Calculated properties

formula	space group	case	theory	remark	result	experiment
α-quartz SiO2	P3121	(0001) surface, 5.5 Å film	DFT (PBEsol)	-	electron affinity 4.77 eV	SiO2 (amorphous): electron affinity = 0.9 eV (298 K)
ZnCdMn4S8	F-43m	-	SevenNet-l3i5 (machine-learned potential)	-	shear modulus (VRH average) 17.64 GPa; polycrystalline Young's modulus (Hill) 49.30 GPa; highest Γ-point phonon frequency of the simulation cell 374.8 cm-1; Poisson's ratio (Hill) 0.398; longitudinal sound velocity vl (polycrystalline) 4.843 km s⁻¹; aggregate shear-wave velocity VS 1.996 km s⁻¹	-
PdSeS	No. 29	(010) surface plane, 17.6 Å thick	hybrid DFT (HSE06)	-	calculated energy band gap 0.50 eV	bulk PdSeS (alloy, Pbca): band gap = 0.65 eV
TiVSi₄	No. 22	(110) surface plane, 6.1 Å thick	DFT (PBE)	-	mean distance to the closest neighbouring atom 2.456 Å; slab thickness d between the centres of the outermost atoms 5.227 Å; separation of the closest pair of atoms 2.429 Å	-
Sn₂GeSeTe₂	No. 156	(112̄0) surface plane, 8.5 Å thick	HSEsol	-	calculated smallest direct gap 1.300 eV	-
RbCu₃S₂	No. 12	-	DFT (PBEsol)	-	E_form -0.50 eV per atom	-
Zr₃TiCo₄Sb₄	No. 215	-	DFT (r2SCAN)	-	cell volume per atom 18.2 Å³ per atom	-
GeS	No. 160	(112̄0) surface plane, 3.8 Å thick	HSEsol	doubtful: the cells may differ in a second way, such as a distortion that only some of them made, so their differences needn't come from the stated change	calculated energy band gap 1.69 eV	bulk GeS (orthorhombic, Pnma): band gap = 1.74 eV (4.2 K)
NbSe₂	No. 194	atomically thin sheet, 1 ML	PBE+D3(BJ)	-	E_vac − EF 5.51 eV	NbSe2 (P63/mmc): work function = 5.9 eV
half-Heusler TiPtGe	-	neutral Ti self-interstitial, 48-atom simulation cell, with respect to the elemental phases	MACE-MPA-0 (machine-learned potential)	-	E_form 0.44 eV	-
Cs₄ZnCl₆	No. 229	Br atom occupying a Cl lattice site, 1-in-18 replacement	DFT (PBEsol)	-	substitution energy E_sub 0.26 eV	-
TiVCN	No. 123	neutral N vacancy, 32-atom simulation cell	DFT (r2SCAN)	-	near-Fermi-level density of states (DOS, window half-width ≈ 0.4 eV) 0.538 states/eV per atom	-
LaRu₂Si₂	No. 139	Pt atom occupying a Ru lattice site, 1-in-10 replacement	DFT (PBE)	-	near-Fermi-level density of states (DOS, window half-width ≈ 0.4 eV) 0.468 states/eV per atom	-
MgCaZnO₃	No. 156	neutral Zn vacancy, 24-atom simulation cell	DFT (r2SCAN)	-	calculated largest spacing between adjacent energy levels near the Fermi level 2.297 eV; calculated ε(lowest unoccupied) − ε(highest occupied) 0.112 eV	-
A-type Y₂O₃	-	(0001) surface plane, 17.7 Å thick	WC	-	calculated smallest direct gap 4.284 eV	bulk Y2O3 (bixbyite, Ia-3): band gap = 5.5 eV
ZrNbC₂	No. 166	(112̄0) surface plane, 4.8 Å thick	DFT (PBEsol)	-	calculated energy band gap 0.00 eV	-
Au₄Cu	No. 166	-	DFT (PBE)	-	cell volume per atom 16.9 Å³ per atom	-
CaAsP₂	No. 12	-	DFT-LDA	-	calculated energy band gap 0.00 eV	-
CoNiSi4	R-3m	(10-10) surface, 6.5 Å film	DFT-LDA	-	near-Fermi-level density of states (DOS, window half-width ≈ 0.2 eV) 0.519 states/eV per atom	-
chalcopyrite MgSiAs₂	-	(110) surface plane, 12.6 Å thick	PBE+D3	-	VBM depth below vacuum 5.23 eV	-
Hg4ZnS5	R3m	(11-20) surface, 6.2 Å film	DFT (PBE)	-	VBM depth below vacuum 5.72 eV	-
Bi2Te3	-	Si substituting for Bi in a sheet, 7.14% Si	DFT (PBE)	-	electron affinity 4.90 eV	-
BiSbSeTe₂	No. 160	-	PBE+D3(BJ)	-	bulk modulus B 39 GPa	-
Ta₃Nb₃C₂N₄	No. 8	-	DFT (PBE)	-	near-Fermi-level density of states (DOS, window half-width ≈ 0.4 eV) 0.246 states/eV per atom; alloy formation enthalpy from the Amm2 parent compounds Ta₃CN₂ and Nb₃CN₂ -0.539 meV/atom	-
Pt2GeSi	-	(001) film, about 11 Å thick (on the ordered crystal's own axes)	DFT (PBEsol)	-	E_vac − EF 4.69 eV	-
AlB₃P₂Sb₂	No. 35	neutral P vacancy, 32-atom simulation cell, with respect to the elemental phases	DFT (PBEsol)	-	E_form 0.45 eV	-
rock-salt ScN	-	(001) surface plane, 9.0 Å thick	hybrid DFT (HSE06)	-	calculated smallest direct gap 1.069 eV	bulk ScN (rock-salt, Fm-3m): smallest direct gap = 2.1 eV
zinc-blende HgTe	-	(110) surface plane, 6.9 Å thick	PET-MAD-S 1.6 (machine-learned potential)	-	γ_surf 0.21 J m-2	-
LiGaO₂	No. 92	-	MACE-MPA-0 (machine-learned potential)	-	cell volume per atom 11.7 Å³ per atom	LiGaO2 (Pna21): volume = 10.75 Å³/atom (diffraction)
ScInAl₂N₄	No. 74	(110) surface plane, 4.3 Å thick	DFT (PBEsol)	-	electron affinity 3.14 eV	-
CaZrSb₂	No. 166	(112̄0) surface plane, 6.3 Å thick	DFT (PBE)	-	mean distance to the closest neighbouring atom 2.941 Å; slab thickness d between the centres of the outermost atoms 4.661 Å; separation of the closest pair of atoms 2.865 Å	-
Ti₃CN₂	No. 164	(101̄0) surface plane, 10.4 Å thick	DFT-LDA	-	near-Fermi-level density of states (DOS, window half-width ≈ 0.2 eV) 0.384 states/eV per atom	-